First-principles data

We ran GGA-PBEsol on CaMgRh2Si2 (P-3m1, No. 164) and found that its density of electronic states g(E) within roughly 0.2 eV on either side of the Fermi level is 0.570 states/eV per atom. We ran HSE06+D3 on C6H3I3 (P2_12_12_1, No. 19) and found that its volume per atom is 19.9 Å³/atom. Measurements on it find a volume of 18.62 Å³/atom (161 K, diffraction). We ran optB88-vdW on GaBN2 (R3m, No. 160) and found that its electron effective mass is 0.45 m₀. We ran r²SCAN50 on InAl3As2Sb2 (P3m1, No. 156) and found that its calculated direct band gap is 2.317 eV. We ran r2SCAN meta-GGA on TiTa2Mo5 (I4/mmm, No. 139) (uniaxial strain ∥ [110]: +0.8%) and found that its ⟨ε⊥⟩ is -0.301 %. We ran AM05 on VNi7Ge2 (I4/mmm, No. 139) (under an applied pressure of 2 GPa) and found that its volume per atom is 12.1 Å³/atom. When IrGe2 (Fm-3m, No. 225) is calculated with GGA-PBEsol, the K0 is 159 GPa. We ran GLLB-SC on orthorhombic BTO (shear strain of +5.4% between the [001] and [010] directions) and found that its calculated electronic band gap is 4.02 eV. Experimentally, BaTiO3 (perovskite) has a band gap of 3.2 eV (approximate, undoped). When MnRh (Pm-3m, No. 221) is calculated with GGA-PBEsol, the volume per atom is 13.3 Å³/atom. Experimentally, it has a volume of 14.20 Å³/atom (diffraction). We ran r²SCAN+D3(BJ) on montroydite (HgO) (Pnma) (+1.5% uniaxial strain along [100], other dimensions held) and found that its directionally averaged hole effective mass (harmonic mean) is 1.249 m₀, its elastic strain energy is 1.215 meV atom⁻¹ and its uniaxial tensile stress (negative in compression) is 1.962 GPa. We ran GGA-PBEsol on CeNi2In (Fm-3m, No. 225) (remark: without LO-TO splitting) and found that its ω_max(Γ) is 157 cm^-1. When SiH4 (monosilane) (I-43m, No. 217) (-1.6% biaxial strain parallel to (111)) is calculated with DFT-LDA (remark: doubtful), the electron effective mass is 0.71 m₀. When CdI2-type hafnium ditelluride is calculated with r²SCAN+D3(BJ), the C13 is 8.42 GPa, the C33 is 32.87 GPa, the C44 is 13.24 GPa and the Hill-averaged Poisson ratio is 0.190. We ran HSE06 hybrid DFT on TiO2 (Cmc21) and found that its calculated electronic band gap is 4.99 eV. Experiment gives TiO2 (anatase, I41/amd) a band gap of 3.2 eV (bulk). We ran r2SCAN meta-GGA on LuGa2Al4P7 (Imm2) and found that its formation energy per atom is -0.71 eV/atom. When ScHf3C2Te2 (P3m1) is calculated with r2SCAN meta-GGA, the volume per atom is 17.7 Å³/atom. When Sc2NbSbO8 (Cmmm, No. 65) is calculated with r²SCAN+rVV10, the electron effective mass is 0.85 m₀. We ran WC on AgCu2PSe4 (I-42m, No. 121) and found that its formation energy per atom is -0.12 eV/atom. When C2Cl4N3P (Cmcm) (+0.5% biaxial strain in the (001) plane) is calculated with rVV10 (remark: doubtful), the electron effective mass is 3.69 m₀. When SnPt2Se6 (C2/m, No. 12) (uniaxial strain ∥ [010]: -1%) is calculated with rev-vdW-DF2, the directionally averaged hole effective mass (harmonic mean) is 0.362 m₀, the elastic strain energy is 0.842 meV atom⁻¹ and the uniaxial tensile stress (negative in compression) is -1.131 GPa. We ran r2SCAN meta-GGA on Mg2Pb2SbPAs2 (P1, No. 1) and found that its volume per atom is 30.0 Å³/atom. We ran GGA-PBEsol on a 2D sheet of WMo2S6 (+1.5% in-plane biaxial strain) and found that its electron effective mass is 0.37 m₀. We ran GGA-PBEsol on Sr2BiI (P4/mmm, No. 123) (P2/m atomic arrangement with 67% mixed pairs) and found that its energy relative to the ordered R-3m structure is 42.61 meV atom⁻¹. When NOBrF4 (I4cm, No. 108) (under an applied pressure of 1 GPa) is calculated with PBEsol+D3(BJ), the volume per atom is 13.6 Å³/atom. We ran DFT-LDA on MnPt3Ni4 (P4/mmm) (-1% biaxial strain in the (001) plane) (remark: not the ground state) and found that its calculated electronic band gap is 0.00 eV. When Mg2HfZrRh2Ga2 (P-4m2) (P-4m2 order with 33% unlike pairs) is calculated with GGA-PBEsol (remark: doubtful), the total energy with respect to the P-4m2 configuration with 100% unlike-atom pairs is 24.71 meV atom⁻¹. We ran DFT-LDA on Mg3BN3 (P4/mmm) (-2% biaxial strain in the (001) plane) and found that its elastic strain energy is 8.822 meV atom⁻¹ and its half-trace of the in-plane stress tensor (compression negative) is -6.776 GPa. When Sc4PtNi2Sn (R-3m, No. 166) (keeping the Sc4PtNi2Ga lattice) is calculated with GGA-PBEsol, the K0 is 141 GPa. We ran PET-OMat-S (machine-learned potential) on TiWO5 (Cm, No. 8) and found that its volume per atom is 13.6 Å³/atom. When LaTaO4 (lanthanum tantalate) (I4_1/a, No. 88) (under an applied pressure of 5 GPa) is calculated with HSE06 hybrid DFT, the calculated electronic band gap is 6.33 eV. We ran HSE06 hybrid DFT on Mg2LaRh (Cmcm, No. 63) and found that its calculated electronic band gap is 0.00 eV. When Y2PtPd3 (R-3m) is calculated with HSE06 hybrid DFT (remark: doubtful: it includes the strain energy of another functional's geometry), the formation energy per atom is -1.02 eV/atom.